Computed values

rutile germania / DFT-r2SCAN / computed direct band gap 2.416 eV [observed: band gap = 4.68 eV (rutile, 10 K, optical absorption)]
ZrHf2Se6 [P-31m] / DFT (LDA) / computed direct band gap 1.177 eV
AgGaTe2 [P-4m2] / DFT-HSE06 / computed direct band gap 0.532 eV [observed: AgGaTe2 (chalcopyrite, I-42d): band gap = 1.32 eV (direct)]
C$_6$H$_4$ClN$_3$ [P$\bar{1}$] / PBEsol+D3(BJ) / computed direct band gap 2.762 eV
ScNiO3 [Pnma], spins alternating (010) planes / DFT-HSE06 / computed direct band gap 1.794 eV / maximum spin magnetic moment on a single atom 0.947 μ_B
Co1 Na2 O4 Sc1 [P2/m] / optB88-vdW / computed direct band gap 0.648 eV
Cd4 Mg2 S3 Se2 Te1 [Cm], shear strain of +1.8% between the [100] and [010] directions / evGW@r²SCAN / computed direct band gap 2.456 eV
Cd2 Pb3 S5 [I4/mmm], under biaxial strain of +1.5% in the (100) plane, other dimensions fixed / HISS+SOC / computed direct band gap 0.952 eV / hole effective mass m$_h$* harmonically averaged over directions 0.231 m₀
pyrite-type titania [Pa$\bar{3}$] / M06-SX / computed direct band gap 3.791 eV / hole effective mass m$_h$* harmonically averaged over directions 0.762 m₀ / median ħω of optical transitions 6.729 eV [observed: TiO2 (anatase, I41/amd): smallest direct gap = 3.98 eV (experiment quoted from earlier work), hole mass = 0.8 m_e]
Al1 Bi2 La1 O6 [R3] / vdW-DF3-opt2 / computed direct band gap 2.826 eV
Hg3 I3 P1 [Pm] / WC / computed direct band gap 0.742 eV
S (sulphur) [Pnnm], +1.6% biaxial strain parallel to (010) / evGW0@r²SCAN / computed direct band gap 4.065 eV
Na2 O4 P1 Tl1 [I$\bar{4}$2m] / DSH / computed direct band gap 6.202 eV
CaAl$_2$S$_4$ (calcium thioaluminate) [I422], -1.6% axial strain in the [100] direction / HSEsol / computed direct band gap 4.643 eV [observed: unstrained CaAl2S4 (Fddd): band gap = 4.63 eV (single crystal, 300 K, optical energy gap)]
Cs1 Te4 Tl1 Y2 [P$\bar{6}$m2], under biaxial strain of +2.4% in the (0001) plane, other dimensions fixed / HSE12 / computed direct band gap 2.883 eV
Al2 Ca1 Po4 [I422] / DFT-HSE06 / computed direct band gap 1.548 eV
Cl6 Ge2 Pb1 [C2/m] / DFT (LDA) / computed direct band gap 2.466 eV
Hf1 Pt1 S6 Sn1 [P$\bar{3}$1c] / SCAN+rVV10 / computed direct band gap 1.766 eV
Br6 Sn1 Zn1 [R$\bar{3}$] / DFT (LDA) / computed direct band gap 0.750 eV
C$_5$H$_{13}$N$_3$O$_3$ [P$\bar{1}$], +1% biaxial strain parallel to (001) / rev-vdW-DF2 / computed direct band gap 3.751 eV
AuScBrI3 [P1] / DFT-HSE06 / computed direct band gap 3.368 eV
Br1 Cl2 Rb1 [R$\bar{3}$m] / DFT-HSE06 / computed direct band gap 4.067 eV / hole effective mass m$_h$* harmonically averaged over directions 2.300 m₀
In1 Lu1 O1 Se2 [P4/nmm] / DFT-PBEsol / computed direct band gap 0.543 eV
hemusite (Cu$_6$SnMoS$_8$), shear strain of +5.4% between the [110] and [001] directions / DFT-HSE06 / computed direct band gap 1.738 eV / hole effective mass m$_h$* harmonically averaged over directions 0.699 m₀ / strain energy per atom 5.687 meV per atom / shear stress component 1.627 GPa
In1 S2 Sc1 [P6$_3$/mmc], -0.5% biaxial strain parallel to (10$\bar{1}$0) / DFT-HSE06 / computed direct band gap 2.192 eV / hole effective mass m$_h$* harmonically averaged over directions 0.287 m₀ / strain energy per atom 0.404 meV per atom / avg. in-plane stress (+ = tension) -0.579 GPa
C$_{22}$H$_{14}$ (pentacene) [P$\bar{1}$], under 1 GPa / HISS / computed direct band gap 1.171 eV [observed: C22H14 (P-1) at ambient pressure: optical gap = 1.78 eV (10 K, reflectance and transmission)]
O6 Sn1 Sr2 Zr1 [Fm$\bar{3}$m] / HISS / computed direct band gap 6.900 eV
chalcopyrite cadmium silicon arsenide, under 4 GPa / LAK / computed direct band gap 1.573 eV [observed: CdSiAs2 (chalcopyrite, I-42d) at ambient pressure: band gap = 1.55 eV (298 K, direct)]
Mg3 Mo1 N4 [Pmn2$_1$], -0.75% biaxial strain parallel to (010) / DSH / computed direct band gap 5.143 eV
I5 Tl1 Zn2 [C2] / DFT-HSE06 / computed direct band gap 4.139 eV
Li1 Na1 O6 Sn1 Te1 [R3] / WC / computed direct band gap 3.048 eV
H6 Na1 O6 P1 [P2$_1$2$_1$2$_1$], under 7.5 GPa / DFT-HSE06 / computed direct band gap 7.984 eV